1. SrPt6P2 (Pa-3), wavelength: 394, thickness: 10: r2SCAN, from the optical spectrum ωp,intra 1.94 eV
2. AgHg2GaSe4 (Cm): r2SCAN+rVV10 K0 46 GPa
3. intermetallic GdCdSn (P-62m): DFT (r2SCAN) D_calc 8.32 g/cm^3, signed distance to the hull of all other phases (positive above) 37 meV/atom, cohesive energy Ec 3.32 eV/atom, electronic density of states at the Fermi level N(EF) 0.32 per eV per atom
4. zinc indium tin phosphide (ZnIn₂SnP₄) (I-4), temperature: 600, bands: hse06, carriers: electrons, doping: 19: r2SCAN's bands fitted to HSE06's (with spin-orbit coupling) energy gap Eg of the band structure used, at the HSE06+SOC level 1.49 eV
5. CsHg3Bi (I4mm): r2SCAN+rVV10 average volume per atom 32.9 Å³/atom
6. rubidium silver silicide (Rb₃AgSi₄) (Pmmn): DFT (r2SCAN) modulus of rigidity 11 GPa, Young's modulus 28 GPa
7. Sr2LuBiO6 (P21/c), (111) surface: r2SCAN+rVV10 surface formation energy 1.45 J/m2
8. Ni4Si (I4/m): DFT (r2SCAN) K0 238 GPa
9. sodium yttrium selenide (NaYSe₂) (R-3m), temperature: 300, mass of: Na, mass: 39.1: Boltzmann equation in r2SCAN, with Na's mass set to 39.1 coherence fraction κC/(κP + κC) at room temperature from r2SCAN BTE calculations with one element's mass modified 2.80 %, r2SCAN BTE 4ph share of heat-carrying phonon scattering at room temperature with mass substitution on one element 18.8 %, Λ50 at room temperature (phonon BTE, r2SCAN, mass of one element changed) 14.3 nm, lattice thermal conductivity along the a axis at room temperature from the Boltzmann transport equation in r2SCAN with the atomic mass of one element changed 4.42 W/m-K, r2SCAN lattice thermal conductivity κ_lat in the b direction at room temperature from the Boltzmann transport equation with one element's mass altered 4.42 W/m-K, κL along c at room temperature (r2SCAN BTE, mass of one atomic species changed) 1.54 W/m-K
10. zinc beryllium telluride (ZnBeTe₂) (I-42d), temperature: 300, grain: 20: r2SCAN+rVV10 r2SCAN-BTE phonon thermal conductivity at room temperature, maximised over all directions 17.18 W/m-K, isotopically pure average lattice thermal conductivity at room temperature (r2SCAN, BTE) 17.74 W/m-K, four-phonon scattering rate of heat-carrying phonons normalized to their total rate at room temperature (Boltzmann equation, r2SCAN functional) 9.6 %, phonon mean-free-path at a normalised accumulated thermal conductivity of 0.5 at room temperature (Peierls–Boltzmann equation, r²SCAN) 204.1 nm, BTE-calculated LTC along the a axis at room temperature using r2SCAN 17.18 W/m-K, lattice thermal cond. κ_latt ∥ b (T = 300 K, r2SCAN, Boltzmann eq.) 17.18 W/m-K
11. lithium tetracyanoborate (LiBC₄N₄) (P-43m): hybrid DFT (HSE06) computed Eg (direct) 8.13 eV
12. intermetallic BaCuGa (P6₃/mmc), spin-orbit: if heavy: isotropic Eliashberg theory in r2SCAN superconducting critical temperature Tc (isotropic Migdal–Eliashberg, r2SCAN, with any spin–orbit coupling correction) 2.2 K
13. thallium zinc tin telluride (Tl₂ZnSnTe₄) (I-42m): HSE06, with r2SCAN's spin-orbit correction computed absorber energy bandgap (Eg) in the photodiode 0.71 eV
14. calcium zirconium sulfide (Ca₆ZrS₈) (Fm-3m): DFT (r2SCAN) net magnetization 0.00 μ_B/atom
15. intermetallic YCo₃ (R-3m): DFT (r2SCAN) average volume per atom 14.7 Å³/atom [expt.: volume = 14.79 Å³/atom (diffraction)]
16. sodium zirconium telluride (NaZr₃Te₆) (P-31m), (0001) face: DFT (r2SCAN) surface formation energy 0.15 J/m2
17. samarium thorium nitride (SmThN₂) (R-3m), (10-14) face: r2SCAN+rVV10 WF 2.19 eV
18. indium titanium oxide (In₆Ti₂O₁₃) (R-3): DFT (r2SCAN) electronic contribution to the dielectric constant from r2SCAN 4.18
19. In₂TeSe (P-6m2): DFT (r2SCAN) computed Eg 0.48 eV
20. manganese cobalt boride (Mn₂CoB₂) (P4/mbm): DFT (r2SCAN) modulus of rigidity 160 GPa, Young's modulus 387 GPa
21. intermetallic Ca₈Ni (Fm-3m), (331) face, NSP calculation: DFT (r2SCAN) (remark: perhaps lowered by a distortion) surface formation energy 0.50 J/m2
22. luzonite-type In₃GaAs₄ (P-43m): hybrid DFT (HSE06) computed Eg (direct) 0.58 eV [expt.: In3GaAs4 (alloy, F-43m): band gap = 0.57 eV (13 K, photoluminescence)]
23. Ag2HgGeTe4 (I-4), temperature: 300, grain: 20, mass of: Hg, mass: 112.4: Boltzmann equation in r2SCAN+rVV10, with Hg's mass set to 112.4 directionally averaged κL at room temperature from the r2SCAN phonon BTE with one element's mass altered 0.50 W/m-K, r2SCAN Boltzmann-transport lattice thermal conductivity κl along the best-conducting direction at room temperature after mass substitution on one element 0.53 W/m-K, r2SCAN BTE phonon thermal conductivity κph in the direction of poorest heat conduction at room temperature, with one element assigned a different mass 0.43 W/m-K, ratio of κph along the most conductive direction to that along the least conductive at room temperature with one element assigned a different mass (Boltzmann transport, r²SCAN meta-GGA) 1.25, orientationally averaged lattice thermal conductivity κl at room temperature with monoisotopic elements and mass substitution on one species (Peierls–Boltzmann equation, r2SCAN) 0.50 W/m-K, mean relative phonon linewidth at room temperature (BTE, r2SCAN, one element's mass changed) 7.67 %
24. CuGa₃P₂Se₂ (P-4m2): r2SCAN with independent particles and HSE06's gap, at long wavelengths static birefringence Δn (IPA) 0.075, long-wavelength refractive index (IPA) 2.88